WC gives CsInS2 (space group R-3m) (remark: doubtful: it includes the strain energy of another functional's geometry) a heat of formation of -1.05 eV per atom. LDA predicts that LiTiPt<sub>2</sub> (space group P4/mmm) has a mean atomic volume of 13.8 Å³ per atom. r²SCAN gives Zr3Rh2PdAlIn2 (space group Amm2) (-1% biaxial strain in the (001) plane) a mean atomic volume of 18.3 Å³ per atom. HSE06 gives Rb<sub>4</sub>SnPb<sub>3</sub>Br<sub>12</sub> (space group I4/m) (constrained to the Cs<sub>4</sub>SnPb<sub>3</sub>Br<sub>12</sub> lattice) a calculated electronic band gap of 2.31 eV. PET-MAD-S 1.6 (machine-learned potential) predicts that fcc Ti has a G<sub>VRH</sub> of 20.33 GPa, a Young's modulus (Voigt–Reuss–Hill average) of 56.55 GPa, a Poisson's ratio from the Hill-averaged bulk and shear moduli of 0.391, a longitudinal sound velocity v<sub>l</sub> (polycrystalline) of 5.027 km s⁻¹, a transverse wave speed c<sub>T</sub> in a polycrystalline solid of 2.129 km s⁻¹ and a Debye temperature from elastic constants of 274.9 K. In experiments on Ti (P63/mmc), the shear modulus is 46 GPa (ultrasonic pulse-echo), the Young's modulus is 110 GPa (approximate), the longitudinal speed of sound is 6.1 km/s (isotropic) and the transverse speed of sound is 3.12 km/s. In experiments on Ti (hcp, P63/mmc), the Poisson's ratio is 0.34 and the Debye temperature is 426 K (0 K, calorimetric). r²SCAN predicts that CaPtP6 (space group C2/m) has a transverse wave speed c<sub>T</sub> in a polycrystalline solid of 2.584 km s⁻¹ and a Debye temperature from elastic constants of 311.2 K. PBEsol predicts that RbKCdO<sub>2</sub> (space group I4mm) (+3% equibiaxial strain in (001), other strain components zero) has a hole effective mass (harmonic mean over directions) of 2.220 m₀, a median optical transition energy of 5.433 eV, an energy relative to the unstrained structure of 5.729 meV/atom and a mean in-plane stress (negative in compression) of 1.382 GPa. PET-OMat-S (machine-learned potential) predicts that Ge<sub>2</sub>N<sub>2</sub>O (space group Cmc2<sub>1</sub>) ([010] axis strained uniaxially by -1%) has a mean atomic volume of 14.1 Å³ per atom. In the lab, unstrained Ge2N2O (Cmc21) shows a volume of 13.68 Å³/atom (diffraction). EAM (force field) predicts that Pt<sub>3</sub>Co<sub>7</sub> (space group Amm2) (remark: without LO-TO splitting) has a maximum zone-center phonon frequency (no LO-TO splitting) of 282 1/cm. SCAN gives CaMg<sub>2</sub>Hf<sub>9</sub>N<sub>3</sub> (space group P-3m1) (remark: doubtful: it includes the strain energy of another functional's geometry) a heat of formation of -0.61 eV per atom. HSE06 predicts that Mo2As3 (space group C2/m) (-2% uniaxial strain along [001]) has an average DOS within approximately ±0.2 eV of the Fermi level of 0.286 states/eV per atom. PBEsol gives PbSiSb2 (space group P3m1) a mean atomic volume of 32.1 Å³ per atom.